DFT results

Q: What does PET-OMat-S (machine-learned potential) give for a neutral chlorine vacancy (site 2 of 3) in Cs6Cl5Br in Cmmm (24-atom cell, from the pure elements)?
A: The defect formation energy is 4.5 eV.

Q: What does DFT-r2SCAN give for the (001) facet of CrB-type tantalum monoboride (4.7 Å film) (remark: doubtful: it includes the strain energy of another functional's geometry)?
A: The surface energy is 3.6 J/m2.

Q: What does DFT-PBEsol give for CuO in P42/mmc?
A: The volume is 11 Å³/atom.
Experimentally, CuO (C2/c) has a volume of 10.13 Å³/atom (diffraction).

Task: estimate the PBE+D3(BJ) result for a sheet of tin zinc oxide (Sn3ZnO4) in I4mm (1 layer) (remark: doubtful).
Answer: electron affinity 2.7 eV

Q: What does MACE-MPA-0 (machine-learned potential) give for oxygen at the carbon position in B1 niobium monocarbide (1 in 16)?
A: The substitution energy is -2.5 eV.

Q: What does DFT-PBEsol give for a neutral indium vacancy (site 1 of 3) in indium gallium arsenide (InGaAs2) in P3m1 (48-atom cell, from the pure elements) (remark: doubtful)?
A: The defect formation energy is 2.6 eV.

Task: estimate the DFT-PBE result for the (001) facet of palladium (Pd) (9.9 Å film).
Answer: mean distance to the nearest neighbour 2.768 Å, distance between the film's outermost nuclei 7.803 Å and shortest distance between two atoms 2.765 Å

Task: estimate the DFT-PBEsol result for the (010) facet of In2GaP2As in Imm2 (18.4 Å film).
Answer: surface energy 0.7 J/m2